{"compound": "Ba2CrN3", "space_group": "P-1, triclinic", "method": "r2SCAN shifted to the HSE06 gap", "n(0)": 2.58, "high-frequency dielectric constant ε_∞": 6.66, "index of refraction n for 589 nm light": 2.92, "Δn (long-wavelength limit)": 0.380, "Δn at 589 nm": 0.491, "optical absorption edge at 1 μm⁻¹ (direct transitions only) [eV]": 1.77}
{"compound": "potassium fluotantalate", "space_group": "Pnma, orthorhombic", "method": "r2SCAN shifted to the HSE06 gap", "n(0)": 1.46, "high-frequency dielectric constant ε_∞": 2.12, "index of refraction n for 589 nm light": 1.47, "Δn (long-wavelength limit)": 0.018, "Δn at 589 nm": 0.019, "Abbe value": 82, "observed": "K2TaF7 (P21/c): refractive index = 1.418 (single crystal, at 589 nm, greatest principal value)"}
{"compound": "NaSrGaP2", "space_group": "C2/m, monoclinic", "method": "r2SCAN+rVV10 shifted to the HSE06 gap", "n(0)": 2.81, "high-frequency dielectric constant ε_∞": 7.92, "index of refraction n for 589 nm light": 3.17, "Δn (long-wavelength limit)": 0.161, "Δn at 589 nm": 0.168, "optical absorption edge at 1 μm⁻¹ (direct transitions only) [eV]": 1.37}
{"compound": "V2IBr3", "space_group": "C2/m", "method": "r2SCAN+U+rVV10 shifted to the HSE06 gap", "n(0)": 2.00, "high-frequency dielectric constant ε_∞": 4.01, "index of refraction n for 589 nm light": 2.05, "Δn (long-wavelength limit)": 0.066, "Δn at 589 nm": 0.076, "Abbe value": 27}
{"compound": "CdFeCr4S8", "space_group": "F-43m", "method": "r2SCAN shifted to the HSE06 gap", "n(0)": 2.74, "high-frequency dielectric constant ε_∞": 7.52, "index of refraction n for 589 nm light": 3.36, "optical absorption edge at 1 μm⁻¹ (direct transitions only) [eV]": 2.06, "theoretical absorption threshold measured from the band-gap energy [eV]": 0.24, "optical absorption edge at 10 μm⁻¹ (direct transitions only) [eV]": 2.21}
{"compound": "Na6Cu9(PO4)8", "space_group": "P-1, triclinic", "method": "r2SCAN shifted to the HSE06 gap", "n(0)": 1.73, "high-frequency dielectric constant ε_∞": 2.99, "index of refraction n for 589 nm light": 1.76, "Δn (long-wavelength limit)": 0.065, "Δn at 589 nm": 0.079, "Abbe value": 26}
{"compound": "K3InPu2O9", "space_group": "P-3m1, trigonal", "method": "r2SCAN shifted to the HSE06 gap", "n(0)": 2.21, "high-frequency dielectric constant ε_∞": 4.86, "index of refraction n for 589 nm light": 2.37, "Δn (long-wavelength limit)": 0.026, "Δn at 589 nm": 0.038, "optical absorption edge at 1 μm⁻¹ (direct transitions only) [eV]": 2.69}
{"compound": "ZnN6O14", "space_group": "Fdd2, orthorhombic", "method": "r2SCAN+rVV10 shifted to the HSE06 gap", "n(0)": 1.79, "high-frequency dielectric constant ε_∞": 3.20, "index of refraction n for 589 nm light": 1.87, "Δn (long-wavelength limit)": 0.143, "Δn at 589 nm": 0.193, "Abbe value": 11}
{"compound": "Na2CoGa2O6", "space_group": "C2/m, monoclinic", "method": "r2SCAN+U shifted to the HSE06 gap", "n(0)": 2.06, "high-frequency dielectric constant ε_∞": 4.26, "index of refraction n for 589 nm light": 2.18, "Δn (long-wavelength limit)": 0.275, "Δn at 589 nm": 0.354, "Abbe value": 11}
{"compound": "clinoenstatite (magnesium metasilicate)", "space_group": "P21/c, monoclinic", "method": "r2SCAN shifted to the HSE06 gap", "n(0)": 1.62, "high-frequency dielectric constant ε_∞": 2.64, "index of refraction n for 589 nm light": 1.64, "Δn (long-wavelength limit)": 0.009, "Δn at 589 nm": 0.009, "Abbe value": 82, "observed": "refractive index = 1.66 (clinoenstatite, at 589 nm), size of the birefringence = 0.009 (clinoenstatite, single crystal, at 589 nm); MgSiO3 (Pbca): electronic permittivity = 2.76 (along a, 60 K, polarised infrared reflectance)"}
{"compound": "Mg2MoO4(SeO3)", "space_group": "P21, monoclinic", "method": "r2SCAN shifted to the HSE06 gap", "n(0)": 1.85, "high-frequency dielectric constant ε_∞": 3.41, "index of refraction n for 589 nm light": 1.88, "Δn (long-wavelength limit)": 0.031, "Δn at 589 nm": 0.032, "Abbe value": 33}
{"compound": "Sr2UZrO6", "space_group": "P21/c, monoclinic", "method": "r2SCAN+U shifted to the HSE06 gap", "n(0)": 2.00, "high-frequency dielectric constant ε_∞": 4.00, "index of refraction n for 589 nm light": 2.05, "Δn (long-wavelength limit)": 0.011, "Δn at 589 nm": 0.015, "Abbe value": 23}
{"compound": "KCrOsO6", "space_group": "P312, trigonal", "method": "r2SCAN shifted to the HSE06 gap", "n(0)": 2.82, "high-frequency dielectric constant ε_∞": 7.97, "index of refraction n for 589 nm light": 2.97, "Δn (long-wavelength limit)": 1.008, "Δn at 589 nm": 2.252, "optical absorption edge at 1 μm⁻¹ (direct transitions only) [eV]": 1.35}
{"compound": "MgHPO3·6H2O", "space_group": "R3, rhombohedral", "method": "r2SCAN+rVV10 shifted to the HSE06 gap", "n(0)": 1.49, "high-frequency dielectric constant ε_∞": 2.22, "index of refraction n for 589 nm light": 1.50, "Δn (long-wavelength limit)": 0.011, "Δn at 589 nm": 0.011, "Abbe value": 81}
{"compound": "Fr2RbInI6", "space_group": "Fm-3m, cubic", "method": "r2SCAN+rVV10 shifted to the HSE06 gap", "n(0)": 1.89, "high-frequency dielectric constant ε_∞": 3.59, "index of refraction n for 589 nm light": 1.97, "optical absorption edge at 1 μm⁻¹ (direct transitions only) [eV]": 2.85, "theoretical absorption threshold measured from the band-gap energy [eV]": 0.41, "optical absorption edge at 10 μm⁻¹ (direct transitions only) [eV]": 3.47}
{"compound": "SrZn(CO3)2", "space_group": "R-3", "method": "r2SCAN shifted to the HSE06 gap", "n(0)": 1.67, "high-frequency dielectric constant ε_∞": 2.79, "index of refraction n for 589 nm light": 1.69, "Δn (long-wavelength limit)": 0.172, "Δn at 589 nm": 0.181, "Abbe value": 63}
{"compound": "ordered Rb0.8Na0.2I", "space_group": "R-3m, rhombohedral", "method": "r2SCAN shifted to the HSE06 gap+SOC", "n(0)": 1.73, "high-frequency dielectric constant ε_∞": 2.99, "index of refraction n for 589 nm light": 1.77, "Δn (long-wavelength limit)": 0.004, "Δn at 589 nm": 0.005, "Abbe value": 26}
{"compound": "ordered Ba0.5Ca2.5As2", "space_group": "C2/m, monoclinic", "method": "r2SCAN+rVV10 shifted to the HSE06 gap", "n(0)": 2.73, "high-frequency dielectric constant ε_∞": 7.46, "index of refraction n for 589 nm light": 3.29, "Δn (long-wavelength limit)": 0.055, "Δn at 589 nm": 0.298, "optical absorption edge at 1 μm⁻¹ (direct transitions only) [eV]": 1.70}
{"compound": "RbFe3P3O8F6", "space_group": "C2/c", "method": "r2SCAN+U shifted to the HSE06 gap", "n(0)": 1.56, "high-frequency dielectric constant ε_∞": 2.42, "index of refraction n for 589 nm light": 1.57, "Δn (long-wavelength limit)": 0.016, "Δn at 589 nm": 0.017, "Abbe value": 61}
{"compound": "Li3Y3MnS8", "space_group": "R-3m", "method": "r2SCAN shifted to the HSE06 gap", "n(0)": 2.56, "high-frequency dielectric constant ε_∞": 6.57, "index of refraction n for 589 nm light": 2.68, "Δn (long-wavelength limit)": 0.170, "Δn at 589 nm": 0.358, "optical absorption edge at 1 μm⁻¹ (direct transitions only) [eV]": 1.61}
{"compound": "TlAlV2O8", "space_group": "C2/m, monoclinic", "method": "r2SCAN shifted to the HSE06 gap", "n(0)": 2.10, "high-frequency dielectric constant ε_∞": 4.41, "index of refraction n for 589 nm light": 2.17, "Δn (long-wavelength limit)": 0.125, "Δn at 589 nm": 0.129, "Abbe value": 21}
{"compound": "Li8As2Se", "space_group": "Immm", "method": "r2SCAN shifted to the HSE06 gap", "n(0)": 2.52, "high-frequency dielectric constant ε_∞": 6.34, "index of refraction n for 589 nm light": 2.75, "Δn (long-wavelength limit)": 0.073, "Δn at 589 nm": 0.130, "optical absorption edge at 1 μm⁻¹ (direct transitions only) [eV]": 2.55}
{"compound": "SrCaCdAs2", "space_group": "Cmc21, orthorhombic", "method": "r2SCAN+rVV10 shifted to the HSE06 gap", "n(0)": 3.03, "high-frequency dielectric constant ε_∞": 9.17, "index of refraction n for 589 nm light": 3.63, "Δn (long-wavelength limit)": 0.075, "Δn at 589 nm": 0.280, "optical absorption edge at 1 μm⁻¹ (direct transitions only) [eV]": 1.52}
{"compound": "silver zinc diphosphate", "space_group": "P42/mnm, tetragonal", "method": "r2SCAN shifted to the HSE06 gap", "n(0)": 1.71, "high-frequency dielectric constant ε_∞": 2.92, "index of refraction n for 589 nm light": 1.73, "Δn (long-wavelength limit)": 0.013, "Δn at 589 nm": 0.013, "Abbe value": 58}
{"compound": "HfSnS3", "space_group": "P21/m, monoclinic", "method": "r2SCAN+rVV10 shifted to the HSE06 gap", "n(0)": 3.04, "high-frequency dielectric constant ε_∞": 9.22, "index of refraction n for 589 nm light": 3.60, "Δn (long-wavelength limit)": 0.615, "Δn at 589 nm": 1.259, "optical absorption edge at 1 μm⁻¹ (direct transitions only) [eV]": 1.53}
{"compound": "SnNS", "space_group": "P21/c, monoclinic", "method": "r2SCAN+rVV10 shifted to the HSE06 gap", "n(0)": 2.89, "high-frequency dielectric constant ε_∞": 8.33, "index of refraction n for 589 nm light": 3.73, "Δn (long-wavelength limit)": 0.857, "Δn at 589 nm": 1.907, "optical absorption edge at 1 μm⁻¹ (direct transitions only) [eV]": 1.99}
{"compound": "Rb2DyHoTe4", "space_group": "P2/m", "method": "r2SCAN+rVV10 shifted to the HSE06 gap", "n(0)": 2.48, "high-frequency dielectric constant ε_∞": 6.14, "index of refraction n for 589 nm light": 2.77, "Δn (long-wavelength limit)": 0.152, "Δn at 589 nm": 0.275, "optical absorption edge at 1 μm⁻¹ (direct transitions only) [eV]": 2.88}
{"compound": "U2CmO6", "space_group": "Cc, monoclinic", "method": "r2SCAN+U shifted to the HSE06 gap", "n(0)": 2.34, "high-frequency dielectric constant ε_∞": 5.47, "index of refraction n for 589 nm light": 2.55, "Δn (long-wavelength limit)": 0.122, "Δn at 589 nm": 0.342, "optical absorption edge at 1 μm⁻¹ (direct transitions only) [eV]": 1.73}
{"compound": "C17H18N2O", "space_group": "P21, monoclinic", "method": "r2SCAN+rVV10 shifted to the HSE06 gap", "n(0)": 1.74, "high-frequency dielectric constant ε_∞": 3.02, "index of refraction n for 589 nm light": 1.77, "Δn (long-wavelength limit)": 0.145, "Δn at 589 nm": 0.161, "Abbe value": 30}
{"compound": "NaSO2", "space_group": "P2/c, monoclinic", "method": "r2SCAN shifted to the HSE06 gap", "n(0)": 1.83, "high-frequency dielectric constant ε_∞": 3.35, "index of refraction n for 589 nm light": 1.93, "Δn (long-wavelength limit)": 0.462, "Δn at 589 nm": 0.655, "optical absorption edge at 1 μm⁻¹ (direct transitions only) [eV]": 3.47}
{"compound": "FrRbVSe3", "space_group": "C2/m, monoclinic", "method": "r2SCAN+rVV10 shifted to the HSE06 gap", "n(0)": 2.12, "high-frequency dielectric constant ε_∞": 4.48, "index of refraction n for 589 nm light": 2.27, "Δn (long-wavelength limit)": 0.270, "Δn at 589 nm": 0.396, "optical absorption edge at 1 μm⁻¹ (direct transitions only) [eV]": 2.42}
{"compound": "NiMnV2O7", "space_group": "C2, monoclinic", "method": "r2SCAN+U shifted to the HSE06 gap", "n(0)": 2.29, "high-frequency dielectric constant ε_∞": 5.23, "index of refraction n for 589 nm light": 2.50, "Δn (long-wavelength limit)": 0.139, "Δn at 589 nm": 0.224, "optical absorption edge at 1 μm⁻¹ (direct transitions only) [eV]": 2.49}